Simulation summary

At the MACE-MPA-0 (machine-learned potential) level, CuNiSr₂ in R3m, rhombohedral shows a bulk modulus of 26 GPa.
At the r2SCAN level, Cu₂Ta₃TiV₂ in Pmm2, orthorhombic shows a D(E) averaged from about 0.4 eV below to about 0.4 eV above EF of 0.938 states/eV per atom, a spin polarization ratio near the Fermi energy of 12.65 %, a highest zone-center phonon frequency of the computed cell of 343.1 cm-1, a largest atomic spin magnetic moment of 0.726 μ_B and a ΔE_mix vs. P42/mmc Ti₂VCu and P42/mmc Ta₂VCu of -14.25 meV per atom.
According to PBEsol, LaRbS₂ in R3m, rhombohedral (on the lattice of CsLaS2) has a calculated direct band gap of 2.856 eV.
At the r2SCAN level, O₇Sb₂Sr₂ weberite (-2.4% biaxial strain in the (001) plane) shows an average volume per atom of 13.2 Å³ per atom.
According to PBEsol, CaClNSr in R3m, rhombohedral has a formation energy of -1.58 eV atom⁻¹.
According to G0W0+BSE, wurtzite-derived BeN₂Si (+0.8% biaxial strain in the (001) plane) has a refractive index at 589 nm including excitonic effects of 2.118.
When CdS (F-43m) is measured, the highest zone-centre phonon is 246 cm⁻¹ (film, 4.1 nm, 100 K, in situ resonant Raman). According to HSE06, rock-salt CdS in Fm3̄m, cubic (-0.5% biaxial strain in the (110) plane) (remark: without LO-TO splitting) has a highest Γ-point phonon frequency of 138 cm-1.
According to PBEsol+DMFT, MnS in I-4m2 has a maximum dynamically screened moment of a d shell in the paramagnetic state of 4.673 μ_B and a max. instantaneous d moment of 4.707 μ_B.
At the PBEsol level, Zr2N2Se in P63/mmc shows a minimum optical phonon frequency ω_min at the Γ point (imaginary modes negative) of 74.31 cm-1.
According to PET-OMat-S (machine-learned potential), TiNb2CN2 in Amm2 has an average volume per atom of 10.9 Å³ per atom.
According to HSEsol+SOC, MoPt₂ in Immm, orthorhombic (-3% uniaxial strain along [010], other dimensions held) has a D(E) averaged from about 0.2 eV below to about 0.2 eV above EF of 0.448 states/eV per atom, a Fermi-surface average of vF of 6.429 10⁵ m/s, a total energy per atom referenced to zero strain of 22.09 meV per atom and a σ_uniaxial (tensile > 0) of -16.54 GPa.
At the MACE-MPA-0 (machine-learned potential) level, SnSiGe2 in P-4m2 (at 0.5 GPa) shows an average volume per atom of 24.8 Å³ per atom.
At the HSE06 level, Ir4NiAu in P4/mmm shows a D(E) averaged from about 0.2 eV below to about 0.2 eV above EF of 0.619 states/eV per atom, a shear modulus (VRH average) of 138.2 GPa, a Hill-averaged Young's modulus of 357.6 GPa, a stiffness matrix element C11 of 534.4 GPa, a stiffness matrix element C12 of 178.6 GPa and a stiffness matrix element C13 of 211.8 GPa.
At the LDA level, NbZn2Ga in P4/mmm (-2.25% uniaxial strain along [100], other dimensions held) shows a D(E) averaged from about 0.2 eV below to about 0.2 eV above EF of 0.214 states/eV per atom and a Fermi-surface average of vF of 7.415 10⁵ m/s.
At the OFR2 level, BaPtSn in P-6m2 shows a D(E) averaged from about 0.2 eV below to about 0.2 eV above EF of 0.842 states/eV per atom and a Fermi-surface average of vF of 4.073 10⁵ m/s.
According to vdW-DF-cx, AgC₆Cu₂K₃ in C2/m, monoclinic (remark: doubtful: it includes the strain energy of another functional's geometry) has a ΔE_mix vs. P4/mmm KCuC₂ and P4/mmm KAgC₂ of 0.967 meV per atom.